Calculated properties

Crystal; Symmetry; System; expt.; Functional; Remark; Result
tetragonal MoO3Sr; -; -; -; PET-MAD-S 1.6 (machine-learned potential); -; volume 12.5 Å³ per atom
TlFeSe2; C2/m; -2% uniaxial strain along [010]; -; v2-sregTM; "not the ground state; doubtful"; density of states within about 0.2 eV of the Fermi level 0.730 states/eV per atom
AlMn; P4/mmm; under uniaxial strain of -2.25% in the [001] direction, other dimensions fixed; -; r2SCAN; -; theoretical band gap 0.00 eV
Al4CuRu; P4/mmm; +0.75% isotropic strain within the (001) plane; -; LDA; -; "density of states within about 0.2 eV of the Fermi level 0.444 states/eV per atom; energy relative to the unstrained cell 0.701 meV/atom; mean in-plane stress, positive in tension 1.208 GPa"
FePd3; Pmmn; up-up-down-down antiferromagnetic order; FePd3 (Pm-3m): band gap 0 eV (a metal, no gap); PBEsol; -; theoretical band gap 0.00 eV
GdSn3; Pm-3m; -; -; PBEsol; not the ground state; net moment 1.70 μB per atom
C32H22CuN8O4S4; P1; -; -; PBEsol+DMFT; -; theoretical band gap 0.00 eV
Ag4F2Se; I4/mmm; -; -; r2SCAN+D3(BJ); doubtful: it includes the strain energy of another functional's geometry; energy of formation -0.56 eV per atom
SV3; I-42m; -; -; r2SCAN+D3(BJ)-ATM; -; density of states within about 0.4 eV of the Fermi level 0.761 states/eV per atom
Nb5NiPtTi; Pmm2; +1.5% isotropic strain within the (100) plane; -; r2SCAN; -; volume 16.9 Å³ per atom
HfPtTe4; C2/m; -; -; GAM; doubtful: it includes the strain energy of another functional's geometry; energy of formation -0.16 eV per atom
Ca2O8SnTi2; C2/m; under uniaxial strain of +3% in the [001] direction, other dimensions fixed; -; r2SCAN; -; uniaxial stress, positive in tension 7.548 GPa
K2PdTe2; Cmc2_1; -; -; revTPSS; -; hole mass (harmonic mean over directions) 1.471 m_e
Al3Co4Ge; Pmmm; under uniaxial strain of -3% in the [001] direction, other dimensions fixed; -; PBEsol; -; "mean distance to the nearest neighbour 2.389 Å; shortest distance from Al to its first shell of neighbours 2.379 Å; longest distance from Al to its first shell of neighbours 2.849 Å"
C2GaGeHf4; P-6m2; -; -; r2SCAN; -; "density of states within about 0.2 eV of the Fermi level 0.322 states/eV per atom; shear modulus (Hill average) 109.6 GPa; Young's modulus (Hill average) 267.1 GPa; elastic constant C11 304.7 GPa; elastic constant C12 78.57 GPa; elastic constant C13 92.47 GPa"
AlIrLu; P-62m; -3.6% isotropic strain within the (0001) plane; -; r2SCAN+SOC; doubtful; energy relative to the unstrained cell 10.62 meV/atom
BaCu2Ni; R3m; +1% isotropic strain within the (0001) plane; -; r2SCAN; -; volume 20.9 Å³ per atom
Hf3NiSb2Zr3; P-62m; -; -; PBEsol; -; volume 20.4 Å³ per atom
As2NaSn2; R-3m; under uniaxial strain of +1.5% in the [1-100] direction; unstrained As2NaSn2 (R-3m): volume 25.55 Å³/atom (diffraction); r2SCAN; doubtful: this method may have relaxed the cell to another structure than the given one; volume 26.0 Å³ per atom
SSe2Y2; R3m; -; -; r2SCAN+rVV10; -; volume 27.4 Å³ per atom
Al2Co3Si; P4/mmm; magnetic moments reversed on every other (110) plane; -; r2SCAN; -; "density of states within about 0.4 eV of the Fermi level 0.500 states/eV per atom; largest spin moment on one atom 0.711 μB; energy relative to the ferromagnetic start 62.55 meV per Co atom"
Sb4Se3; R-3m; same cell size and shape as Sb4S3; -; r2SCAN+rVV10; -; theoretical band gap 0.00 eV
Ag5Ta; C2/m; -; -; SOGGA; -; energy of formation 0.18 eV per atom
Na2O4Se; Cmcm; same cell size and shape as Na2SO4; -; HSE06@PBE; -; theoretical smallest direct gap 5.718 eV